DFT results

## MgCd2ZnSO3 (space group Pm)
rMS-RPBEl results
conduction-band effective mass: 0.19 m0

## cubic Pd₃Ga (space group Pm3̄m)
PBEsol+DMFT results
long-time d-shell moment in the paramagnet (maximum over sites): 0.053 μB
largest instantaneous d-electron local moment: 0.722 μB
quasiparticle mass renormalization: 1.087

## W2NiAl3 (space group R-3m)
EAM (force field) results
remark: doubtful: it relaxed to a cell whose proportions differ from the given one's by over 8%
C44: 59.28 GPa
Voigt-Reuss-Hill Poisson ratio ν_VRH: 0.348
longitudinal acoustic velocity (polycrystalline average): 5.274 km s⁻¹
transverse wave speed cT in a polycrystalline solid: 2.543 km s⁻¹
elastic-constant Debye temperature TD: 343.1 K

## orthorhombic Hf₂MnNi (space group Immm)
mBEEF results
N(E) within ~0.4 eV of EF: 0.788 states/eV per atom

## cubic MoPt₃ (space group Pm3̄m), fixed CrPt₃ cell
r²SCAN results
nearest-neighbor distance averaged over all atoms: 2.755 Å
avg. NN distance at the Mo site (12 neighbors): 2.755 Å

## rhombohedral Cd₅PbSSe₅ (space group R3), fixed Cd₅HgSSe₅ cell
TASK results
remark: doubtful: a control may not isolate what it is meant to, or may not be quite as described
calculated band-gap energy: 1.56 eV

## monoclinic Na₂NiZnO₄ (space group P2/m), under uniaxial strain of +1.2% in the [100] direction
HISS results
remark: doubtful
calculated smallest direct gap: 1.990 eV

## hexagonal CdTi₅ (space group P6̄m2), external pressure of 10 GPa
GGA-PBEsol results
minimum optical phonon frequency ω_min at the Γ point (imaginary modes negative): 46.50 cm⁻¹

## K2HgSiSe4 (space group I-42m)
vdW-DF2 results
remark: without LO-TO splitting
maximum zone-center phonon frequency (no LO-TO splitting): 344 cm⁻¹

## CdMg4O5 (space group I-4m2), +6.75% shear strain between [001] and [100]
HSE results
calculated smallest direct gap: 3.317 eV

## trigonal PdAuIn₂ (space group P3̄m1)
HSE results
cell volume per atom: 21.5 Å³ per atom

## cubic Al₄PN₃ (space group Pm3̄m)
GGA-PBEsol results
cell volume per atom: 10.4 Å³ per atom

## cubic BaCaAuP (space group F4̄3m)
r2SCAN+D3(BJ) results
calculated smallest direct gap: 1.115 eV

## tetragonal ordered Cs₀.₅K₀.₅MgSb₀.₂₅As₀.₇₅ (space group I4mm), -0.75% (001) biaxial strain
mBEEF results
ΔE vs. the undeformed cell: 0.655 meV/atom
⟨σ∥⟩ (tension positive): -0.426 GPa

## monteponite (cadmium oxide), under uniaxial strain of -1.6% in the [001] direction
r²SCAN results
cell volume per atom: 13.0 Å³ per atom
measured: unstrained CdO (Fm-3m): volume 12.94 Å³/atom (diffraction)

## SrCaCdAsSb (space group Cmc21), +1% uniaxial strain along [100]
HSE results
minimum optical phonon frequency ω_min at the Γ point (imaginary modes negative): 50.86 cm⁻¹

## trigonal ordered In₀.₅Ga₀.₅P₀.₅Sb₀.₅ (space group P3m1)
GGA-PBEsol results
cell volume per atom: 26.9 Å³ per atom

## tetragonal CdSb₂ (space group P4₃2₁2)
HSE results
calculated smallest direct gap: 1.169 eV
harmonic mean of the directional hole effective masses: 0.406 m0
G_VRH: 17.80 GPa
Hill-averaged Young's modulus: 46.07 GPa
C11: 55.82 GPa
C12: 29.26 GPa

## rhombohedral TlScF₆ (space group R3̄), under uniaxial strain of +2.4% in the [0001] direction
HSE results
calculated smallest direct gap: 6.248 eV

## monoclinic ordered Ga₀.₅Al₀.₅BP₂ (space group Pm)
PET-OMat-S (machine-learned potential) results
elastic-constant Debye temperature TD: 619.9 K

## trigonal Ta₂NbSi₂C₅ (space group P3m1)
PET-MAD-S 1.6 (machine-learned potential) results
minimum optical phonon frequency ω_min at the Γ point (imaginary modes negative): 72.93 cm⁻¹

## FrAu3S2 (space group P-3m1)
HSE results
calculated band-gap energy: 2.98 eV

## cubic La₃YO (space group Pm3̄m)
mBEEF results
remark: doubtful
N(E) within ~0.2 eV of EF: 0.803 states/eV per atom

## orthorhombic Al₅N₃O₃ (space group Pmm2)
SOGGA results
cell volume per atom: 11.3 Å³ per atom

## CaGe4O9 (space group C2), -1% biaxial strain in the (010) plane
GGA-PBEsol results
ΔE vs. the undeformed cell: 1.594 meV/atom
⟨σ∥⟩ (tension positive): -2.116 GPa

## orthorhombic ordered Sn₀.₂Ge₀.₆Si₀.₂ (space group Imm2)
LDA results
formation enthalpy: 0.06 eV per atom

## orthorhombic ReTiB₂ (space group Amm2)
HSEsol results
cell volume per atom: 9.7 Å³ per atom

## LaTaAsO (space group P4/nmm)
r²SCAN results
minimum optical phonon frequency ω_min at the Γ point (imaginary modes negative): -53.95 cm⁻¹

## CdHfN2 (space group R-3m), on the lattice of MgHfN2
GGA-PBEsol results
minimum optical phonon frequency ω_min at the Γ point (imaginary modes negative): 104.1 cm⁻¹

## rhombohedral tantalum arsenide (space group R3m)
HSE results
cell volume per atom: 17.4 Å³ per atom

## monoclinic NaICl₂ (space group C2/c), +1% (001) biaxial strain
r²SCAN results
cell volume per atom: 30.9 Å³ per atom

## SrPdZnGa2 (space group I-4m2)
vdW-DF-cx results
cell volume per atom: 20.0 Å³ per atom